DFT results

Task: estimate the DFT-HSE06 result for a (100) slab of Pb$_{4}$GeSe$_{5}$ [I4, no. 79] (9.5 Å thick).
Answer: computed band gap 1.7 eV
Experimentally, bulk Pb4GeSe5 (alloy, Fm-3m) has a band gap of 0.35 eV (300 K).

Q: What does DFT-r2SCAN give for a (100) slab of TaW$_{4}$Mo$_{4}$ [I4/mmm, no. 139] (14.2 Å thick)?
A: The computed band gap is 0.0 eV.

Task: estimate the revM11 result for zinc-blende HgSe [F-43m].
Answer: computed band gap 3.3 eV
When it is measured, the band gap is 0.0 eV (zero-gap material).

Task: estimate the r2SCAN+SOC result for La$_{7}$YHf$_{6}$ [Amm2, no. 38].
Answer: computed band gap 0.0 eV

Q: What does DFT-HSE06 give for BaCuBSe$_{3}$ [C2/m, no. 12]?
A: The computed band gap is 1.5 eV.

Task: estimate the HISS result for the (110) surface of AcSCl [F-43m] (22.1 Å film).
Answer: computed band gap 4.5 eV

Q: What does DFT-HSE06 give for a (10$\bar{1}$0) slab of CdHgS$_{2}$ [R$\bar{3}$m, no. 166] (5.9 Å thick)?
A: The computed band gap is 1.0 eV.

Task: estimate the DFT-HSE06 result for ZrSnO$_{4}$ [I$\bar{4}$m2, no. 119].
Answer: computed band gap 5.0 eV

Q: What does DFT-HSE06 give for NiAs-type MgTe?
A: The computed band gap is 1.5 eV.
In experiments on MgTe (F-43m), the band gap is 3.6 eV.

Q: What does DFT-r2SCAN give for HfTaNb [I4mm, no. 107]?
A: The computed band gap is 0.0 eV.

Q: What does r2SCAN+rVV10 give for Nb$_{2}$Mo$_{3}$ [R$\bar{3}$m, no. 166]?
A: The computed band gap is 0.0 eV.

Q: What does DFT-r2SCAN give for a (110) slab of Pb$_{3}$SnS$_{2}$Se$_{2}$ [P4/mmm, no. 123] (11.9 Å thick)?
A: The computed band gap is 1.4 eV.

Task: estimate the HISS result for Mg$_{4}$Pt$_{4}$ZnIn$_{3}$ [P$\bar{4}$3m, no. 215].
Answer: computed band gap 0.0 eV

Q: What does DFT-r2SCAN give for Hf$_{2}$Te [C2/m, no. 12]?
A: The computed band gap is 0.0 eV.

Task: estimate the DFT-HSE06 result for a slab model of the (110) surface of PdNi$_{4}$ (around 8 Å thick, {210} surface in the parent cubic setting).
Answer: computed band gap 0.0 eV

Q: What does DFT-PBEsol give for Ta$_{6}$Ir$_{5}$Ru$_{3}$Al$_{2}$ [I4mm, no. 107]?
A: The computed band gap is 0.0 eV.

Task: estimate the DFT-HSE06 result for Mn$_{2}$ReCdGe$_{2}$ [Cccm, no. 66].
Answer: computed band gap 0.0 eV

Task: estimate the DFT-r2SCAN result for a (100) slab of KLi$_{2}$SbSe$_{4}$ [I$\bar{4}$2m, no. 121] (7.0 Å thick).
Answer: computed band gap 2.0 eV

Q: What does DFT-HSE06 give for Pb$_{3}$SnSSe$_{3}$ [Cm, no. 8]?
A: The computed band gap is 0.6 eV.

Q: What does HSE12s give for a (11$\bar{2}$0) slab of BaTiH$_{4}$ [R$\bar{3}$m, no. 166] (3.4 Å thick) (remark: doubtful)?
A: The computed band gap is 0.3 eV.

Task: estimate the DFT-HSE06 result for In$_{2}$Ga$_{2}$Se$_{3}$S [Fmm2, no. 42].
Answer: computed band gap 0.3 eV

Q: What does HSE03 give for Mn$_{2}$SnF$_{6}$ [P$\bar{3}$1m, no. 162]?
A: The computed band gap is 3.8 eV.

Task: estimate the DFT-HSE06 result for a (010) slab of CsSnF$_{2}$Br [Cm, no. 8] (3.6 Å thick).
Answer: computed band gap 4.0 eV

Task: estimate the optB88-vdW result for a (001) slab of TaNbN [P2$_{1}$/m, no. 11] (10.8 Å thick).
Answer: computed band gap 0.0 eV